Calculated properties

trigonal C$_{2}$Hf$_{2}$NZr (P3m1) was studied in PBEsol, where its DOS within ~0.2 eV of E$_{F}$ equals 0.166 states/eV per atom, its G$_{VRH}$ equals 195.1 GPa, its E$_{Hill}$ equals 466.1 GPa, its C$_{11}$ equals 510.4 GPa, its C$_{12}$ equals 122.7 GPa and its C$_{13}$ equals 133.7 GPa.
In the lab, unstrained Ag (Fm-3m) shows a plasma energy of 9.2 eV (Drude plasma energy) and a plasma energy of 9.01 eV. Within WC, Ag (Fm-3m) (+1.5% biaxial strain in the (001) plane) is found to have a DOS within ~0.2 eV of E$_{F}$ of 0.265 states/eV per atom, an average Fermi velocity of 14.10 10⁵ m/s, an intraband plasma frequency ω$_{p}$ (isotropic average) of 9.181 eV, a ħω_p,ab of 9.190 eV, an intraband plasma energy for polarisation parallel to the c axis of 9.163 eV and a directionally averaged resistivity–mean free path product of 8.370 10⁻¹⁶ Ω m².
A15 GaNb$_{3}$ was studied in PET-OMAD-S (machine-learned potential), where its ΔH$_{f}$ equals -0.2 eV/atom.
Within HSE06@PBE, tetragonal BaClI (P4/nmm) is found to have a calculated lowest direct band-gap energy E$_{dir}$ of 4.504 eV.
Li2O (Fm-3m) was studied in PET-OMat-S (machine-learned potential), where its lowest zone-center optical phonon frequency (negative if imaginary) equals 440.6 cm⁻¹, its lattice thermal conductivity at 300 K, averaged over x, y and z equals 20.45 W/m-K and its Tr(κ$_{L}$)/3 at 300 K with zero isotopic mass variance equals 21.17 W/m-K.
In experiments on TlI (Cmcm), the density is 7.1 g/cm³ (298 K) and a = 4.582, b = 12.92, c = 5.251 Å (diffraction, on the paper's own axes). TlI (Cmcm) was studied in r2SCAN, where its mass density equals 6.851 g cm⁻³, its average nearest-neighbor distance equals 3.345 Å, its unit-cell parameter a equals 4.668 Å, its cell parameter along the b axis equals 13.09 Å, its c-axis lattice parameter equals 5.255 Å and its average of the 7 shortest interatomic distances from the Tl site equals 3.603 Å.
tetragonal GeSi$_{3}$ (P$\bar{4}$m2) ((001)-plane biaxial strain: -1.6%) was studied in MACE-MPA-0 (machine-learned potential), where its mean atomic volume equals 21 Å3/atom.
rhombohedral KNbO3 (R3m) (-0.75% biaxial strain in the (0001) plane) was studied in RPBE (remark: doubtful), where its directionally averaged hole effective mass (harmonic mean) equals 1.807 m_e.
As measured, AuIn2 (Fm-3m) at ambient pressure has a band gap of 0 eV (a metal, no gap). AuIn2 (Fm-3m) (at 4 GPa) was studied in r2SCAN, where its calculated band-gap energy equals 0.0 eV.
Within PBEsol, tetragonal C$_{2}$HfNb (P4/mmm) (same cell size and shape as TaNbC$_{2}$) is found to have a DOS within ~0.2 eV of E$_{F}$ of 0.284 states/eV per atom, an average Fermi velocity of 7.266 10⁵ m/s, an intraband plasma frequency ω$_{p}$ (isotropic average) of 6.315 eV, a ħω_p,ab of 6.113 eV, an intraband plasma energy for polarisation parallel to the c axis of 6.702 eV and a directionally averaged resistivity–mean free path product of 9.594 10⁻¹⁶ Ω m².
Experiment gives RuS2 (Pa-3) a thermal conductivity of 20 W/(m K) (polycrystal, 300 K). laurite (ruthenium disulfide) was studied in PBEsol, where its lowest zone-center optical phonon frequency (negative if imaginary) equals 178.6 cm⁻¹, its lattice thermal conductivity at 300 K, averaged over x, y and z equals 37.03 W/m-K and its Tr(κ$_{L}$)/3 at 300 K with zero isotopic mass variance equals 40.59 W/m-K.
trigonal Ag$_{2}$Pt (P$\bar{3}$m1) was studied in r2SCAN, where its mean atomic volume equals 16 Å3/atom.
Experimentally, unstrained AsNbSi (P4/nmm) has a resistivity of 410 μΩ cm (300 K). tetragonal AsNbSi (P4/nmm) (under biaxial strain of -3.6% in the (001) plane, other dimensions fixed) was studied in PBEsol (remark: doubtful: the k-mesh, or the interpolation on it, may be too coarse), where its intrinsic resistivity at 300 K equals 25 μΩ cm.
When unstrained BaSe (NaCl type, Fm-3m) is measured, the bulk modulus is 36 GPa (mean cation polyhedral modulus, equals crystal's by symmetry). Within PBEsol, rocksalt barium selenide ((001)-plane biaxial strain: -0.75%) is found to have a bulk modulus B of 43 GPa.
YAuSn (P63mc) was studied in PBEsol (remark: doubtful), where its intrinsic resistivity at 300 K equals 44 μΩ cm.
As measured, ZnSe (F-43m) has a volume of 22.55 Å³/atom (diffraction). sphalerite zinc selenide was studied in PBEsol, where its mean atomic volume equals 22 Å3/atom.